First-principles data

Ta₃Ru₄Al in R-3m; GGA-PBEsol; V/N: 14.9 Å^3/atom
FeSi-type ruthenium monosilicide in P2₁3; HSE06; V/N: 12.8 Å^3/atom
Ir₄Mg₂CdSi in Fmm2; r²SCAN; V/N: 14.5 Å^3/atom
Cs₂Mg₂KTlTe₄ in Cm; r²SCAN; V/N: 42.0 Å^3/atom
lithium borocarbide in P6₃/mmc; MACE-MPA-0 (machine-learned potential); V/N: 7.7 Å^3/atom
AgAl in Fd-3m; r²SCAN; V/N: 16.5 Å^3/atom; vs experiment: AgAl (R-3m): volume = 17.18 Å³/atom (diffraction)
La₂Zr₂O₅Te₂ in I4/mmm; r2SCAN+D3(BJ)-ATM; V/N: 20.6 Å^3/atom
Mg₆STe₅ in C2/m; GGA-PBEsol; V/N: 24.3 Å^3/atom
iron disilicide in Fm-3m; PET-OMAD-S (machine-learned potential); V/N: 12.7 Å^3/atom; vs experiment: FeSi2 (P4/mmm): volume = 12.47 Å³/atom (diffraction)
strontium orthogermanate in P2₁/m; GGA-PBEsol; V/N: 15.6 Å^3/atom
CrNi₂Rh in P4/mmm; OFR2; V/N: 11.6 Å^3/atom
Sc₄OsCl₄ in C2/c; MACE-MPA-0 (machine-learned potential); V/N: 22.4 Å^3/atom
TiGeO4 in I-4m2; r²SCAN; V/N: 11.0 Å^3/atom
ordered K₀.₅Na₀.₅C in Pnma; r²SCAN; V/N: 19.1 Å^3/atom
ordered MgSc₂Sn₁.₅Si₀.₅ in Amm2; PET-OMat-S (machine-learned potential); V/N: 22.4 Å^3/atom
Au₃Sb₂ in Pbam; GGA-PBEsol; V/N: 24.3 Å^3/atom